Q: What does HSE06 hybrid DFT give for a sheet of MnAsSe4 (C2/m) (2-layer stack)?
A: The computed band gap is 0.00 eV.

Task: estimate the HSE06 hybrid DFT result for VAgK2S4 (Fddd).
Answer: computed band gap 2.37 eV

Task: estimate the HSE06 hybrid DFT result for an AlV3(110) slab (P4/mmm) (slab thickness = 8.6 Å).
Answer: computed band gap 0.00 eV
As measured, bulk AlV3 (A15, Pm-3n) has a band gap of 0 eV (a metal, no gap).

Task: estimate the r2SCAN meta-GGA result for the (100) surface of Sb6S2Te7 (C2/m) (8.3 Å film).
Answer: computed band gap 0.85 eV

Task: estimate the HSEsol result for a CuSr2(101) slab (I4/mcm) (slab thickness = 12.9 Å).
Answer: computed band gap 0.00 eV

Q: What does PBEsol+DMFT give for a Co2Ru5(11-20) slab (R-3m) (slab thickness = 4.0 Å)?
A: The computed band gap is 0.00 eV.

Task: estimate the PBEsol+D3(BJ) result for an ordered Na0.5Li0.5BeP(11-20) slab (P-3m1) (slab thickness = 7.3 Å).
Answer: computed band gap 1.66 eV

Q: What does HSEsol give for a (110) film of AgAuMg2 (thickness ≈ 9 Å, Cd substituted for the outermost Ag)?
A: The computed band gap is 0.00 eV.

Q: What does DFT (PBEsol) give for CuHoAs2 (P4/nmm)?
A: The computed band gap is 0.00 eV.

Task: estimate the HSE06 hybrid DFT result for HfZr5In6 (Immm).
Answer: computed band gap 0.00 eV

Task: estimate the HSEsol result for a (010) film of ordered Hg0.75Zn0.25S (thickness t ≈ 8 Å (ordered-cell indices)).
Answer: computed band gap 1.88 eV

Q: What does HSE06 hybrid DFT give for a Pt3Ru4(110) slab (I4/mmm) (slab thickness = 3.8 Å)?
A: The computed band gap is 0.00 eV.

Q: What does vdW-DF-cx give for an Al(11-20) slab (R-3m) (slab thickness = 11.4 Å)?
A: The computed band gap is 0.00 eV.
As measured, bulk Al (Fm-3m) has a band gap of 0 eV (a metal, no gap).

Q: What does DFT (PBEsol) give for Al4Co (C2/m)?
A: The computed band gap is 0.00 eV.

Task: estimate the HSE06 hybrid DFT result for a scheelite YLiF4(001) slab (slab thickness = 5.3 Å).
Answer: computed band gap 8.88 eV
When bulk YLiF4 (I41/a) is measured, the band gap is 10.5 eV.

Q: What does r2SCAN+D3(BJ) give for an Y3Sb2S(11-20) slab (P-3m1) (slab thickness = 12.5 Å)?
A: The computed band gap is 0.00 eV.

Q: What does PBEsol+SOC give for a Pt2CoFe(100) slab (I4/mmm) (slab thickness = 3.8 Å)?
A: The computed band gap is 0.00 eV.

Q: What does HISS give for a LaBS3(100) slab (P21/m) (slab thickness = 10.0 Å)?
A: The computed band gap is 3.13 eV.
As measured, bulk LaBS3 (Pna21) has a band gap of 2.9 eV (powder, diffuse reflectance).

Task: estimate the HSE12 result for a diaspore-type HGaO2(010) slab (slab thickness = 7.4 Å).
Answer: computed band gap 4.90 eV
Experimentally, HGaO2 (α, Pnma) has an optical gap of 5.27 eV (direct allowed transition, sol-gel dip-coated film on quartz, UV-VIS absorption).

Q: What does DFT-LDA give for ordered InP0.5Sb0.5 (Cm)?
A: The computed band gap is 0.00 eV.

Task: estimate the mBEEF result for V4Pd3 (P6/mmm).
Answer: computed band gap 0.00 eV

Task: estimate the HSE06 hybrid DFT result for a ZnHf2C(11-20) slab (R-3m) (slab thickness = 9.7 Å).
Answer: computed band gap 0.00 eV

Q: What does DFT (PBEsol) give for a RbGeVCl6(11-20) slab (P312) (slab thickness = 13.0 Å) (remark: doubtful: the gap is so narrow that the bands may be crossed or inverted)?
A: The computed band gap is 0.11 eV.

Task: estimate the HSE06 hybrid DFT result for Ba2KSbO (C2/m).
Answer: computed band gap 0.84 eV

Q: What does r2SCAN meta-GGA give for Al3TaTi2 (Cmmm)?
A: The computed band gap is 0.00 eV.

Task: estimate the DFT-LDA result for a sheet of V2CS2 (P-3m1) (1L).
Answer: computed band gap 0.00 eV

Task: estimate the HISS result for the (100) surface of TiNiGe2 (P4/nmm) (11.0 Å film).
Answer: computed band gap 0.00 eV

Task: estimate the HISS+SOC result for Ag2HfCl6 (P-31m).
Answer: computed band gap 4.79 eV

Task: estimate the DFT (PBEsol) result for AlGaN2 (Cm) (remark: doubtful: it relaxed to a cell whose proportions differ from the given one's by over 8%).
Answer: computed band gap 2.73 eV

Task: estimate the HSE06 hybrid DFT result for Ga6In5AlO18 (P1).
Answer: computed band gap 3.60 eV

Q: What does r2SCAN meta-GGA give for Hg3Pd6Mg3La2Sr (F222)?
A: The computed band gap is 0.00 eV.

Q: What does r2SCAN+SOC give for BaAgZn2 (R-3m)?
A: The computed band gap is 0.00 eV.